Bi2Sb2Sc2Te9 (Cm) / r²SCAN+D3(BJ) / energy of formation -0.61 eV/atom
ordered In0.4Al0.6P (C2), (100) facet, thickness t = 13.3 Å / DFT-PBEsol / calculated smallest direct gap 1.296 eV
AlNi5Se2 (I4/mmm), freestanding sheet, 2-layer stack / vdW-DF3-opt1 / density of states within about 0.2 eV of the Fermi level 0.473 states/eV per atom
Nb2PdS6 (C2/m), freestanding sheet, 2-layer stack / DFT (r2SCAN) / work function 5.72 eV
Heusler ErPd2Sn / DFT (r2SCAN) / calculated band gap 0.00 eV; vs experiment: band gap = 0 eV (a metal, no gap)
AlSZr3 (Cmcm) / hybrid DFT (HSE06) / density of states within about 0.4 eV of the Fermi level 0.520 states/eV per atom
In5Sc4Ti (P4/mmm) / PBEsol+DMFT / largest lasting moment of a d shell in the paramagnet 0.484 μB / largest instantaneous moment of a d shell 1.713 μB / mass enhancement of the quasiparticles 1.087
CuLa2S5Sb (Ima2), point defect Zn_Sb, 1 in every 4 substituted / DFT (r2SCAN) / lattice constant a 13.25 Å / lattice constant b 7.633 Å / lattice constant c 7.731 Å / mean distance from the doped site to its 4 nearest neighbours 2.475 Å / change in volume per atom 0.289 %
Mo3Se8V (P-6m2), point defect Ga_Mo (site 2 of 2), 1 in every 9 substituted / PBEsol+DMFT / largest lasting moment of a d shell in the paramagnet 0.619 μB / largest instantaneous moment of a d shell 1.884 μB
Ba10Bi4O3 (I4/mmm), point defect Si_Bi (9-fold site), 1 in every 8 substituted / optB88-vdW (remark: doubtful: it includes the strain energy of another functional's geometry) / substitution energy 1.49 eV
MoO4Sr (I41/amd) / DFT (LDA) / calculated band gap 3.91 eV
AlNi6Ti5 (Immm) / DFT-PBEsol / volume 12.8 Å³/atom
GeK2PbSe4Sn (Cm) / mBEEF (remark: doubtful) / hole mass (harmonic mean over directions) 0.382 m_e
wurtzite CSi, point defect Ir_Si, 2.78% Ir-doped / LMBJ / calculated gap between filled and empty levels 0.000 eV
ordered MoS1.5Se0.5 (R3m), point defect P_Se (site 1 of 2), 1 in every 6 substituted / rVV10 (remark: doubtful: it relaxed to a cell whose proportions differ from the given one's by over 8%) / net spin moment of the cell 0.243 μB / largest spin moment on one atom 0.050 μB
F2KO2P (Pnma) / hybrid DFT (HSE06) / calculated widest gap near the Fermi level 7.197 eV / calculated gap between filled and empty levels 7.197 eV
ordered In0.25Ga0.125Al0.625N (Cm), point defect Sc_In (site 1 of 2), 1 in every 4 substituted / r²SCANh / calculated widest gap near the Fermi level 3.543 eV / calculated gap between filled and empty levels 3.543 eV
S2Se2SnTi (P3m1), point defect P_Se (site 3 of 4), 1 in every 16 substituted / r²SCAN+D3(BJ) (remark: doubtful: the moment doesn't fit the electron count, so bands are partly filled on this k-mesh) / net spin moment of the cell 0.779 μB / largest spin moment on one atom 0.202 μB
SSb2Se2 (R-3m), freestanding sheet, 1 layer thick / HSEsol / calculated smallest direct gap 1.152 eV; vs experiment: SSb2Se2 (alloy, Pnma): band gap = 1.25 eV (nanostructure, optical absorption)
AgAl2Ni (P4/mmm), point defect Pt_Ni, 1 in every 8 substituted / DFT-PBEsol / density of states within about 0.4 eV of the Fermi level 0.276 states/eV per atom
Al4AsNP2 (Cm), point defect V_P[0] (site 2 of 2), 32-atom cell, μi = μi(pure element) / vdW-DF2 (remark: doubtful: it includes the strain energy of another functional's geometry) / defect formation energy 3.16 eV
GeMnY, slab cut parallel to the (001) plane, slab thickness of about 14 Å, indexed in the ordered cell, Y atoms nearest the surface replaced with Mg / hybrid DFT (HSE06) / density of states within about 0.2 eV of the Fermi level 0.286 states/eV per atom / spin polarisation near the Fermi level -54.40 % / largest spin moment on one atom 3.929 μB
AlLa2Rh3Si4 (P-4m2), point defect V_Rh[0] (5-fold site), supercell size: 30 atoms / DFT-PBEsol / density of states within about 0.4 eV of the Fermi level 0.514 states/eV per atom
ordered In0.25Al0.75P (Cm) / hybrid DFT (HSE06) / calculated widest gap near the Fermi level 2.405 eV / calculated gap between filled and empty levels 2.405 eV
Mo2O10RuV (P4), point defect v_Mo[0], supercell size: 28 atoms / DFT-PBEsol / density of states within about 0.4 eV of the Fermi level 0.218 states/eV per atom / spin polarisation near the Fermi level 33.44 % / net spin moment of the cell 1.33 μB / largest spin moment on one atom 0.226 μB
rhombohedral KNbO3 (R3m), point defect In_Nb, 1 in every 7 substituted / DFT (r2SCAN) (remark: doubtful) / net spin moment of the cell 2 μB
GeLa2Ni4Sb3 (P-4m2) / hybrid DFT (HSE06) / density of states within about 0.4 eV of the Fermi level 0.391 states/eV per atom
Mg3NiO4 (Pm-3m), point defect Fe_Ni, 1 in every 8 substituted / r²SCAN+rVV10 (remark: doubtful: the run may have ended in a false, metastable or unconverged electronic or spin state) / substitution energy 0.51 eV
ordered In0.5Ga0.5P0.75As0.25 (Cm), point defect Cd_In (next to 4 P), 1 in every 8 substituted / DFT (r2SCAN) / substitution energy 1.01 eV
Mg2LaZn2 (I4/mmm) / DFT (r2SCAN) / density of states within about 0.2 eV of the Fermi level 0.780 states/eV per atom
Pd3Pt2 (I4/mmm) / DFT (r2SCAN) / density of states within about 0.4 eV of the Fermi level 1.598 states/eV per atom
CNNaS (Pnma), (010) facet, thickness t = 10.0 Å / DFT-PBEsol / calculated smallest direct gap 4.140 eV